Simulation summary

r2SCANh run on NaAs₃O₄Cl₂ in P1, #1 finished: calculated band gap = 4.62 eV
r2SCAN+rVV10 run on Cu₂S₅ in P2₁, #4 finished: calculated band gap = 1.00 eV
HSE06 run on KCuHfS₃ in Cmcm, #63 finished: calculated band gap = 1.64 eV; vs experimental value: optical gap 1.7 eV (roughly, at an unstated temperature, by diffuse reflectance, on a powder)
r2SCAN run on BaCuZnAs₂ in I-4m2, #119 finished: calculated band gap = 0.00 eV